Computed values

r²SCAN run on BaO16Ta6 (space group No. 38) finished: total magnetic moment per atom = 0.0 μ_B/atom
r2SCAN, against HSE06's band edges run on Cu2ZnIn2S5 (space group Cm), P on S's site finished: depth of the defect's deepest level from the nearer band edge = 0.54 eV, acceptor level position above E_v = 0.62 eV, classical carrier capture barrier ΔE_b = 0.64 eV, acceptor PL peak energy = 0.52 eV
HSE06 run on BF7Sn2 (space group No. 62) finished: calculated bandgap energy = 5.4 eV
the study of doping limits (r2SCAN, against HSE06's band edges) run on Cu2HgSiSe2S2 (space group C2) finished: n-type doping limit below the conduction band minimum = 0.47 eV, p-type doping limit above the VBM = 0.03 eV, larger of the doping-limit offsets E_C − E_lim(n) and E_lim(p) − E_V = 0.47 eV
DD-r2SCANH run on potassium trivanadate (space group No. 11) finished: calculated bandgap energy = 4.3 eV [observed: band gap 1.91 eV (powder, diffuse reflectance)]
r2SCANh run on Ge16O47SSr16 (space group No. 139) finished: calculated fundamental gap including spin–orbit effects = 1.17 eV, ρ_calc = 6.26 g/cm³, energy relative to the most stable decomposition products = 123 meV per atom
r²SCAN run on B2 TiZn (space group No. 221) finished: formation energy = -0.2 eV atom⁻¹
r²SCAN run on Co6Pd5 (space group P-1) (remark: the magnetic order is undecided) finished: total magnetic moment per atom = 1.2 μ_B/atom
r2SCAN+rVV10 run on Ga2O6Sr3 (space group No. 148) finished: total magnetic moment per atom = 0.0 μ_B/atom
r²SCAN run on GaMg2Rh3 (space group No. 65) finished: cell volume per atom = 14 Å³ per atom
r²SCAN run on langasite-type strontium tantalum gallium silicate finished: cell volume per atom = 13 Å³ per atom [observed: volume 13.15 Å³/atom (diffraction)]
r²SCAN run on In3O2Ti9 (space group No. 12), (001)-oriented surface (remark: on the Ti3In side of (001), next to In and Ti) finished: adsorption energy ΔE_ads of N2 dissociated into neighboring fragments, calculated with r2SCAN = -4.96 eV
r2SCAN+rVV10 run on Ag2In2TeSe3 (space group C2) finished: total magnetic moment per atom = 0.0 μ_B/atom
PBEsol run on L12 Rh3Ta finished: formation energy = -0.6 eV atom⁻¹
r²SCAN run on Zr5Sn3N (space group P63/mcm), (11-20) surface finished: work function = 4.5 eV
G0W0@r2SCAN run on N11Pr3Si6 (space group No. 100) (remark: 4f levels left out) finished: calculated fundamental band gap from G₀W₀ = 4.69 eV
RPBE run on L21 MnNi2Sn, (110)-oriented surface finished: adsorption energy of atomic hydrogen at the GGA-RPBE level = -0.451 eV
HSE06 run on Pb3SnTe4 (space group No. 123) finished: calculated direct gap E_g^dir = 0.67 eV, calculated fundamental gap including spin–orbit effects = 0.00 eV
HSE06 run on Al4AsSb3 (space group No. 121) finished: calculated direct gap E_g^dir = 1.67 eV
r2SCAN's bands and phonons, by Fröhlich's formula run on rhombohedral Al4C3 (space group R-3m) finished: Fröhlich coupling constant α of the more strongly coupled carrier (r2SCAN phonons) = 1.2
r²SCAN run on CoNbO8Sr4 (space group No. 65) finished: cell volume per atom = 13 Å³ per atom
r²SCAN run on FeHf5Sb2 (space group No. 140) finished: cell volume per atom = 20 Å³ per atom
a fit to the RPA's screening (on r2SCAN's bands) run on NbBO4 (space group I41/amd) finished: screening wavenumber = 1.50 Å⁻¹
HSE06 run on As4Ga4HgS (space group No. 160) finished: calculated direct gap E_g^dir = 1.08 eV, calculated fundamental gap including spin–orbit effects = 0.97 eV
r²SCAN run on GaAl31N32 (space group P-43m) finished: calculated bandgap energy = 3.9 eV
r²SCAN run on BFeSi (space group No. 63) finished: formation energy = 0.1 eV atom⁻¹
r2SCAN, against HSE06's band edges run on LaO4Y (space group No. 8), lanthanum-site strontium finished: acceptor level position above E_v = 1.32 eV, depth of the defect's deepest level from the nearer band edge = 1.32 eV
r2SCANh run on TlAg16Ga7Al8S32 (space group I-4) finished: formation energy = -0.8 eV atom⁻¹
r2SCAN+rVV10 run on argentic fluoride (space group No. 60) finished: cell volume per atom = 13 Å³ per atom [observed: AgF2 (Pbca): volume 13.59 Å³/atom (diffraction)]
r²SCAN run on CuRhZr (space group No. 62), (103)-oriented surface finished: work function = 3.9 eV
r2SCAN+rVV10 run on RuSb16Si16Te47 (space group No. 1), (001)-oriented surface finished: surface energy = 0.2 J/m^2
r2SCAN+rVV10 run on BaPb2Bi2 (space group R-3m) finished: formation energy = -0.5 eV atom⁻¹